As2O5 (space group C2/c, monoclinic) / MACE-MPA-0 (machine-learned potential) / mean atomic volume: 13.0 A^3/atom [measured: As2O5 (P212121): volume = 12.07 Å³/atom (diffraction)]